Calculated properties

r²SCAN gives orthorhombic Sr2Ca2Sb2O (space group Imm2, #44) (remark: without LO-TO splitting) a highest-frequency Γ mode without LO–TO splitting of 353 cm-1. SevenNet-l3i5 (machine-learned potential) predicts that tetragonal YBa2NbO6 (space group P4/mmm, #123) has a formation enthalpy of -2.93 eV/atom. GGA-PBEsol gives KCuVN2 (space group P-4m2) (-1.5% biaxial strain in the (001) plane) (remark: doubtful) a spin polarization P close to the Fermi level of 8.28 % and a highest spin moment of any atom of 0.641 μ_B. GGA-PBEsol gives monoclinic ZrTaSi2 (space group P21/m, #11) (-0.8% uniaxial strain along [001]) a calculated energy gap of 0.00 eV. rSCAN predicts that cubic Nb (space group Im-3m, #229) has a volume per atom of 18.2 Å³ per atom. Experimentally, it has a volume of 17.98 Å³/atom (diffraction). GGA-PBEsol gives monoclinic ordered PtGe0.25Si0.75 (space group P21/m, #11) a unit-cell parameter a of 8.195 Å, a unit-cell edge length b of 3.619 Å, a unit-cell parameter c of 8.228 Å, a volumetric mass density of 12.78 g/cm3, an average nearest-neighbor distance ⟨dNN⟩ of 2.433 Å and a ∠(a, c) of the conventional cell of 93.40 °. PET-OMat-S (machine-learned potential) gives monoclinic NiCu7 (space group C2/m, #12) a Hill shear modulus of 55.42 GPa and an E_VRH of 148.2 GPa. r²SCAN gives CdZnTe2 (space group Cm) a calculated energy gap of 1.38 eV. GGA-PBE gives cubic Li6CoCl8 (space group Fm-3m, #225) a volume per atom of 18.2 Å³ per atom. Experiment gives it a volume of 17.99 Å³/atom (diffraction). GGA-PBEsol predicts that orthorhombic MnCoNi2 (space group Pmmm, #47) (-3.6% uniaxial strain along [100], other dimensions held) has a magnetic moment of 0.00 μ_B/atom. GGA-PBEsol predicts that monoclinic Sc2AlN3 (space group C2/c, #15) has a volume per atom of 10.3 Å³ per atom. WC predicts that monoclinic CdAlS2Cl (space group P2/m, #10) (on the lattice of CdScS2Cl) (remark: doubtful) has a direction-averaged hole mass mh (harmonic mean) of 1.302 m_e. MACE-MPA-0+D3(BJ) (machine-learned potential) predicts that LuGa2AlO6 (space group R3) (remark: without LO-TO splitting) has a highest-frequency Γ mode without LO–TO splitting of 683 cm-1. MEAM (force field) gives Fe2CoNi (space group P4/mmm) a volume per atom of 11.4 Å³ per atom. GGA-PBE gives trigonal Ge3C (space group P3m1, #156) (-1.6% biaxial strain in the (0001) plane) a lattice strain perpendicular to the (0001) planes of 0.669 %. GGA-PBEsol predicts that triclinic LuAgV4O12 (space group P-1, #2) (-0.5% biaxial strain in the (001) plane) has a volume per atom of 14.5 Å³ per atom. GGA-PBEsol predicts that cubic GeFe2O4 (space group Fd-3m, #227) (spins ferromagnetic) has a unit-cell parameter a of 8.342 Å, a volumetric mass density of 5.682 g/cm3 and an average nearest-neighbor distance ⟨dNN⟩ of 1.875 Å. Experimentally, GeFe2O4 (spinel, Fd-3m) has a = 8.411 Å (normal spinel). Experimentally, GeFe2O4 (spinel, Fd-3m) has a density of 5.51 g/cm³ (calculated from cell). GGA-PBEsol gives hexagonal YAg2Al3 (space group P6/mmm, #191) a calculated energy gap of 0.00 eV. HSE06@PBE gives GeBi3SbSe7 (space group P3m1) a calculated energy gap of 0.66 eV. GGA-PBEsol predicts that rhombohedral GeZrO4 (space group R-3m, #166) has a volume per atom of 10.0 Å³ per atom. In experiments on GeZrO4 (I41/a), the volume is 10.41 Å³/atom (diffraction). SevenNet-l3i5 (machine-learned potential) predicts that tetragonal Ba2ZrSnO6 (space group P4/mmm, #123) has a stiffness matrix element C44 of 83.93 GPa, a νH of 0.245, a polycrystalline longitudinal sound velocity of 6.424 km s⁻¹, a S-wave velocity of the polycrystalline material of 3.732 km s⁻¹ and a θD from the mean sound velocity of 499.4 K. GGA-PBEsol predicts that Nb3CN2 (space group P-3m1) (-1.2% biaxial strain in the (0001) plane) has a volume per atom of 10.6 Å³ per atom. WC predicts that orthorhombic CsPbClI2 (space group Pmmm, #47) has a formation enthalpy of -1.49 eV/atom. HSE06@PBE gives trigonal K2BiAsSnS6 (space group P3, #143) (+2% biaxial strain in the (0001) plane) a calculated energy gap of 1.74 eV.